With r2SCAN, we obtain for tetragonal CeSnO4 (P4/mmm) (-1.5% biaxial strain in the (001) plane) (remark: without LO-TO splitting) a top optical phonon of 629 cm-1.

Calculations on cubic LiHfPtAl (F-43m) with LAK yield a hole mass (harmonic mean over directions) of 0.614 m_e.

With HSE06, we obtain for CdHgZn2S4 (Cm) (+1.5% uniaxial strain along [010]) a calculated smallest direct gap of 2.062 eV.

With r2SCAN+D3(BJ), we obtain for monoclinic K3RbGe2As4 (Cm) (remark: doubtful: it includes the strain energy of another functional's geometry) an energy of formation of -0.5 eV/atom.

With PET-OMat-S (machine-learned potential), we obtain for HfZrRh2As2 (P-4m2) a shear modulus (Hill average) of 53.04 GPa, a Young's modulus (Hill average) of 141.2 GPa, an elastic constant C11 of 219.0 GPa, an elastic constant C12 of 86.85 GPa, an elastic constant C13 of 113.5 GPa and an elastic constant C33 of 191.6 GPa.

With r2SCAN, we obtain for tetragonal AuInAt4 (I-4) (on the lattice of AgInAt4) a mean distance to the nearest neighbour of 2.863 Å and a mean distance from the Au site to its 4 nearest neighbours of 2.887 Å.

With r2SCAN+D4, we obtain for Ba4As2HBr (R-3m) (+1.5% biaxial strain in the (0001) plane) a lowest optical phonon at the zone centre (negative if imaginary) of 36.21 cm⁻¹, a mean electronic relative permittivity of 5.850 and a long-wavelength refractive index (mean over directions) of 2.419.

With HSE06, we obtain for orthorhombic Zr3Ta2Al (Cmmm) (remark: doubtful: the cell and its end members may not have kept one structure) an energy of mixing from Ta5Al and Zr5Al in the Cmmm structure of 86.50 meV/atom.

Calculations on rhombohedral Al2PAs (R-3m) with N12-SX yield a calculated band gap of 1.0 eV.

With HSE06, we obtain for rhombohedral Mg2Zn3S3Te2 (R3m) a mean electron mass of 0.21 m_e.

With PBEsol, we obtain for cubic molybdenum (Im-3m) (-0.8% biaxial strain in the (110) plane) a phonon-limited resistivity at 300 K of 5 μΩ cm. In experiments on unstrained Mo (Im-3m), the resistivity is 5.34 μΩ cm (polycrystal, 293 K, handbook value).

With MACE-MPA-0 (machine-learned potential), we obtain for cubic La6LuScO2 (Fm-3m) (remark: without LO-TO splitting) a top optical phonon of 270 cm-1.

Calculations on orthorhombic Ta2WVC4 (Cmmm) with PBEsol yield a density of states within about 0.2 eV of the Fermi level of 0.431 states/eV per atom, a shear modulus (Hill average) of 225.5 GPa, a Young's modulus (Hill average) of 555.3 GPa, a Poisson's ratio (Hill average) of 0.231, a longitudinal speed of sound in a polycrystal of 7.041 km/s and a transverse speed of sound in a polycrystal of 4.164 km/s.

With PBEsol, we obtain for tetragonal molybdenum disulfide (P42/mnm) a density of states within about 0.2 eV of the Fermi level of 0.562 states/eV per atom.

With HSE06, we obtain for tetragonal Zn2PSe4 (I-42m) a calculated band gap of 0.0 eV.

Calculations on cubic Hf3ZrC (Pm-3m) with LDA yield a volume of 18 Å³/atom.